Calculated properties

At the optB88-vdW level, W2GeC (P63/mmc) shows a frequency of the lowest Γ-point optical mode (negative values denote imaginary frequencies) of 52.92 1/cm. At the DFT (r2SCAN) level, Re2FeSn3 (Cmmm) (on the lattice of Mn2FeSn3) (remark: doubtful; without LO-TO splitting) shows an ω_max(Γ) of 245 1/cm. In experiments on GaAs (F-43m), the volume is 22.59 Å³/atom (diffraction). At the SCAN level, ZB gallium monoarsenide shows an atomic volume of 22.8 Å³/atom. At the PET-OMAD-S (machine-learned potential) level, Cd3Mg2SeTe4 (I-4m2) (at 4 GPa) shows an atomic volume of 29.7 Å³/atom.